Calculated properties

compound & symmetry & system & method & remark & computed band-gap energy [eV] & experiment \\
\hline
CuNaClI & #160 & external pressure of 2 GPa & GGA-PBEsol & - & 1.71 & - \\
AlGaN₂ & #156 & (0001)-plane biaxial strain: +4.5% & HSE06@PBE & - & 3.43 & - \\
Ga2TeSe & P3m1 & +2.4% biaxial strain in the (0001) plane, other dimensions held & HSE06@PBE & doubtful: the step to a band edge, which was taken from another method's bands, may not hold here & 0.00 & GaTe0.5Se0.5 (alloy, monoclinic, C2/m): band gap 1.8 eV (nanostructure, photoluminescence) \\
Ag2CuSn & Pm & - & rev-vdW-DF2 & - & 0.00 & - \\